Calculated properties

## C2 Fe4 Ge1 Sc2 Si1 (space group Amm2)
r2SCAN+rVV10 results
mean atomic volume: 12.2 Å³ per atom

## Mo1 Nb2 Te6 (space group C2/m), biaxially strained by -0.5% in the (100) plane
r2SCAN+D3(BJ) results
mean atomic volume: 26.5 Å³ per atom

## Al7 N5 P2 (space group R3m)
PET-OMat-S (machine-learned potential) results
mean atomic volume: 13.0 Å³ per atom

## Al3 As2 B1 P2 (space group Pm)
DFT (r2SCAN) results
mean atomic volume: 19.2 Å³ per atom

## Cd5 S4 Se1 (space group I4/m), +2% uniaxial strain parallel to [001]
DFT (r2SCAN) results
mean atomic volume: 21.1 Å³ per atom

## aluminum(II) oxide (space group Imm2), biaxially strained by -2% in the (010) plane
hybrid DFT (HSE06) results
mean atomic volume: 14.2 Å³ per atom

## titanium orthosilicate (space group Cmmm)
MACE-MPA-0 (machine-learned potential) results
mean atomic volume: 9.3 Å³ per atom

## C2H4O2SSe (space group Pc), at 3 GPa
HSE06+D3(BJ) results
mean atomic volume: 10.1 Å³ per atom
measured: C2H4O2SSe (Pc) at ambient pressure: volume 11.87 Å³/atom (173 K, diffraction)

## Cs2ScAgBr6 (space group Fm-3m)
DFT (r2SCAN) results
mean atomic volume: 33.5 Å³ per atom

## As4 Ga1 In3 (space group Amm2), biaxially strained by +1.5% in the (001) plane
DFT-PBEsol results
mean atomic volume: 28.7 Å³ per atom

## Ca1 Ge4 Mg2 Sr1 Zn2 (space group C222)
DFT (r2SCAN) results
mean atomic volume: 21.1 Å³ per atom

## C4HN5 (space group P2_1/c), +1.5% uniaxial strain parallel to [100]
r2SCAN+D3(BJ)-ATM results
mean atomic volume: 12.4 Å³ per atom
measured: unstrained C4HN5 (P21/c): volume 12.72 Å³/atom (200 K, diffraction)

## beta-cristobalite SiO2 (space group I-42d), -2.4% biaxial strain in the (100) plane
hybrid DFT (HSE06) results
mean atomic volume: 14.7 Å³ per atom
measured: unstrained SiO2 (P3221): volume 12.58 Å³/atom (298 K, diffraction)

## WGe2 (space group I4/mmm)
PET-MAD-S 1.6 (machine-learned potential) results
mean atomic volume: 15.0 Å³ per atom

## BaMn2NP (space group Cmcm)
DFT-PBEsol results
remark: not the ground state
mean atomic volume: 14.5 Å³ per atom

## Sr6CTeCl6 (space group P4/mmm)
r2SCAN+rVV10 results
mean atomic volume: 31.1 Å³ per atom